crystal; symmetry; system; theory; remark; result; measured
Ti4InO2S; P-6m2; -; SevenNet-l3i5 (machine-learned potential); -; "isotropic shear modulus μ (Hill approximation) 49.29 GPa; VRH Young's modulus 134.4 GPa; elastic constant C11 202.2 GPa; elastic constant C12 120.4 GPa; elastic constant C13 146.4 GPa; elastic constant C33 293.9 GPa"; -
orthorhombic YLa3As4; Cmmm; -; HSE06 hybrid DFT; -; formation energy per atom -1.8 eV/atom; -
trigonal Zn4HgCdS6; P3m1; -; r2SCAN meta-GGA; -; hole conductivity effective mass (directional harmonic mean) 0.567 m0; -
rhombohedral La2Te2S; R-3m; -; PET-OMat-S+D3(BJ) (machine-learned potential); -; volume 34 Å3/atom; -
monoclinic ordered MoS1.5Te0.5; Pm; -; HSE06+D3(BJ); -; softest optical mode frequency at q = 0 (negative if unstable) 134.1 cm⁻¹; -
orthorhombic PtMo2Ta; Ama2; -; DFT (PBEsol); -; "electronic density of states near the Fermi level (within about 0.4 eV) 1.023 states/eV per atom; isotropic shear modulus μ (Hill approximation) 105.8 GPa; VRH Young's modulus 280.8 GPa; highest phonon frequency at q = 0 for the cell used in the calculation 285.2 cm⁻¹; Poisson's ratio νH in the Hill approximation 0.327; polycrystalline longitudinal elastic wave velocity vl 5.248 km/s"; -
cubic Cu3AsS4; P-43m; uniaxial strain ∥ [110]: +2%; HSE06 hybrid DFT; -; "strain energy 1.998 meV atom⁻¹; stress along the uniaxial loading direction (positive for tension) 1.750 GPa"; -
monoclinic magnesium silicon nitride (MgSiN2); Cm; -; r2SCAN meta-GGA; without LO-TO splitting; maximum zone-center phonon frequency (no LO-TO splitting) 988 cm⁻¹; MgSiN2 (wurtzite-derived orthorhombic, Pna21): highest zone-centre phonon = 1026 cm⁻¹ (powder, Raman)
trigonal Zn3Hg3Se5Te; P3m1; -; B3PW91; -; calculated minimum direct band gap 0.874 eV; -
L10 NiFe; P4/mmm; +1.5% biaxial strain in the (110) plane; r2SCAN meta-GGA; -; softest optical mode frequency at q = 0 (negative if unstable) 199.0 cm⁻¹; -
orthorhombic distrontium cuprate (Sr2CuO3); Immm; under biaxial strain of +2% in the (010) plane; HSE06 hybrid DFT; -; softest optical mode frequency at q = 0 (negative if unstable) 111.3 cm⁻¹; -
ZnTeO4; P2/c; +1.2% biaxial strain in the (010) plane; r2SCAN meta-GGA; -; softest optical mode frequency at q = 0 (negative if unstable) 113.8 cm⁻¹; -
triclinic ordered GaAlTe0.5S1.5Se; P1; -; r2SCAN meta-GGA; -; volume 25 Å3/atom; -
monoclinic Pt5Rh; P2/m; -; PET-OMAD-S (machine-learned potential); -; volume 15 Å3/atom; -
orthorhombic Sn2CdPbSe4; Pmmm; +1.12% [100]/[010] shear strain; DFT-LDA; without LO-TO splitting; maximum zone-center phonon frequency (no LO-TO splitting) 148 cm⁻¹; -
rhombohedral ordered PbSe0.75Te0.25; R-3m; -; r2SCAN meta-GGA; -; softest optical mode frequency at q = 0 (negative if unstable) 21.52 cm⁻¹; -
monoclinic ordered In0.75Al0.25P0.5Sb0.5; Pm; -; r2SCAN meta-GGA; -; average bond length from P to its 4 closest atoms 2.531 Å; -
monoclinic Pt2PbSrBa2O6; Cm; -; r2SCAN meta-GGA; -; "average bond length from Sr to its 7 closest atoms 2.627 Å; average bond length from Pb to its 7 closest atoms 2.664 Å"; -
tetragonal IrRu; P4/nmm; -; r2SCAN meta-GGA; -; "calculated density 17.56 g/cc; average distance from each atom to its closest neighbor 2.683 Å; unit cell dimension a 2.695 Å; unit-cell parameter c 7.636 Å; Ir-site bond length averaged over the 12 nearest neighbours 2.706 Å"; -
rhombohedral MgSe2; R-3m; under biaxial strain of +3.6% in the (0001) plane; HSE06 hybrid DFT; -; "unit cell dimension a 4.335 Å; unit-cell parameter c 14.51 Å; calculated density 3.844 g/cc; average distance from each atom to its closest neighbor 2.511 Å; d_min(Se–first shell) 2.372 Å; maximum first-shell Se–neighbour separation r_max 2.372 Å"; -
hexagonal Ag3SrSi2; P6/mmm; -; HSE06 hybrid DFT; -; electronic density of states near the Fermi level (within about 0.2 eV) 0.437 states/eV per atom; -
tetragonal AgPtW; P4/nmm; -; PET-OMat-S (machine-learned potential); -; softest optical mode frequency at q = 0 (negative if unstable) 38.16 cm⁻¹; -
rhombohedral CuSrBaGe; R3m; -; r2SCAN+SOC; -; volume 36 Å3/atom; -
monoclinic ordered SrAl1.5Ga0.5S2Se2; Pm; -; r2SCAN meta-GGA; -; "average ε∞ 4.699; isotropically averaged refractive index n(λ → ∞) 2.168"; -